Measurements on CuBr (F-43m) find a formation enthalpy of -24.9 kcal/mol (298 K). vdW-DF2 predicts that gamma-cuprous bromide (F-43m, No. 216) has an enthalpy of formation of -0.37 eV atom⁻¹.
Experiment gives BaPd(IO3)4 (P1) a volume of 16.60 Å³/atom (293 K, diffraction). r2SCAN+rVV10 predicts that BaPd(IO3)4 (P1, No. 1) has an average volume per atom of 16.0 Å³ per atom.
Measurements on SrHfO3 (Pnma) find a formation enthalpy of -426.26 kcal/mol (298 K). r2SCAN+D4 gives orthorhombic perovskite strontium hafnium oxide (Pnma, No. 62) an enthalpy of formation of -3.70 eV atom⁻¹.
In experiments on PbSiO3 (P2/c), a = 11.195, b = 7.037 Å (single crystal, single-crystal X-ray diffraction, on the paper's own axes). r2SCAN0 gives PbSiO3 (P2/c) a unit cell dimension a of 11.242 angstrom, a lattice constant b of 7.033 angstrom, a cell length c of 12.983 angstrom and a β angle of 119.98 °.
AM05 gives HfB2O5 (P21/c, No. 14) an average volume per atom of 8.5 Å³ per atom.
Experimentally, RuO2 (P42/mnm) has a = 4.51, c = 3.11 Å (tetragonal). HSE06+D3 predicts that RuO2 (P42/mnm) has a unit cell dimension a of 4.473 angstrom and a cell length c of 3.087 angstrom.
Experimentally, Nb2CAs (P63/mmc) has a bulk modulus of 224 GPa (MAX phase). GGA-PBE predicts that Nb2CAs MAX phase (P63/mmc, No. 194) has a bulk modulus B of 206 GPa.
As measured, MgCr2O4 (Fd-3m) has a volume of 10.33 Å³/atom (diffraction). r²SCAN gives MgCr2O4 (Cmcm) an average volume per atom of 9.3 Å³ per atom.
B3LYP gives spinel-type zinc potassium cyanide an aggregate shear modulus of 5.11 GPa, an isotropic modulus of elasticity E of 13.9 GPa, a ν (polycrystalline) of 0.360, an elastic stiffness constant C11 of 25.1 GPa, an elastic stiffness constant C12 of 12.3 GPa and an elastic stiffness constant C13 of 12.3 GPa.
r2SCAN, Reuss's bound, as under hydrostatic pressure predicts that CsTi3Bi5 (P6/mmm) has a bulk modulus B of 18 GPa.
r2SCAN+rVV10 gives B2 ZrCo (Pm-3m) a spin magnetic moment μ_S on the zirconium atom of 0.21 Bohr magnetons and a spin magnetic moment μ_S on the cobalt atom of 1.48 Bohr magnetons.
HSE06+D3 gives cubic strontium titanium oxide (Pm-3m, No. 221) a highest zone-center phonon frequency with LO-TO splitting of 816 1/cm.